MnOs (Pm-3m) | r2SCAN | cell volume per atom: 13.4 Å³/atom
ilmenite NaBiO3 (R-3) | r²SCAN+rVV10 | cell volume per atom: 14.1 Å³/atom [experiment: volume = 14.31 Å³/atom (diffraction)]
LaRh6Ge4 (P-6m2) | r2SCAN | cell volume per atom: 15.8 Å³/atom
Pt2CuGa (P4/mmm) | r2SCAN | cell volume per atom: 14.0 Å³/atom
Sr2BiCoO6 (P2_1/c) | r²SCAN+U | cell volume per atom: 13.2 Å³/atom
KAlPH (P3m1) | r²SCAN+rVV10 | cell volume per atom: 19.9 Å³/atom
BaLaAu2 (Fm-3m) | PBE | cell volume per atom: 29.3 Å³/atom
Pr2Ir3Ge5 (Ibam), no spin | r2SCAN | cell volume per atom: 18.7 Å³/atom
Zn3(AsO4)2 (R-3m) | r2SCAN | cell volume per atom: 10.8 Å³/atom [experiment: Zn3(AsO4)2 (P21/c): volume = 11.87 Å³/atom (diffraction)]
CaGa (Cmcm) | r²SCAN+rVV10 | cell volume per atom: 25.4 Å³/atom
ilmenite-type ZnMnO3 | r²SCAN+U | cell volume per atom: 9.8 Å³/atom
Li4Sc5Po6Te4 (P-3m1) | r²SCAN+rVV10 | cell volume per atom: 27.5 Å³/atom
c-BAs | r2SCAN | cell volume per atom: 13.7 Å³/atom [experiment: volume = 13.63 Å³/atom (diffraction)]
ThRu3B2 (P6/mmm) | PBE | cell volume per atom: 13.6 Å³/atom [experiment: volume = 13.54 Å³/atom (diffraction)]
Gd3Ni (Pnma) | r2SCAN | cell volume per atom: 27.3 Å³/atom [experiment: volume = 26.74 Å³/atom (diffraction)]
PbW2O7 (Cmc2_1) | HSE06+D3 | cell volume per atom: 12.5 Å³/atom
CaPb3 (Pm-3m) | PBE | cell volume per atom: 30.5 Å³/atom [experiment: volume = 29.25 Å³/atom (diffraction)]
MgCd2I6 (P-31m) | r²SCAN+rVV10 | cell volume per atom: 35.4 Å³/atom
PbThI6 (Amm2) | r²SCAN+rVV10 | cell volume per atom: 38.4 Å³/atom
YTeSe4 (Cmc21) | optB86b-vdW | cell volume per atom: 29.3 Å³/atom
LiFeP (P4/nmm) | r2SCAN | cell volume per atom: 14.0 Å³/atom
BaIr2Ge2 (I4/mmm) | PBE | cell volume per atom: 21.5 Å³/atom
MnCuAs (Pnma) | r2SCAN | cell volume per atom: 15.2 Å³/atom
K2NaSb (P6_3/mmc) | r2SCAN | cell volume per atom: 37.6 Å³/atom
Ba3Al2Ge2 (Immm) | r2SCAN | cell volume per atom: 32.1 Å³/atom
Ba(OH)2·H2O (Pmc2_1) | r2SCAN | cell volume per atom: 10.6 Å³/atom
LuCo2B2C (I4/mmm) | r2SCAN | cell volume per atom: 10.4 Å³/atom
Pa2As3Se (P4/nmm) | r2SCAN | cell volume per atom: 22.3 Å³/atom
Pt2Pb (Fd-3m) | PBE | cell volume per atom: 19.6 Å³/atom
Zr2Si2AsTe (P4/nmm) | r2SCAN | cell volume per atom: 20.6 Å³/atom
CaPd3 (P-4m2) | r2SCAN | cell volume per atom: 18.0 Å³/atom
BaSr2Al2Si2 (Immm) | r2SCAN | cell volume per atom: 29.3 Å³/atom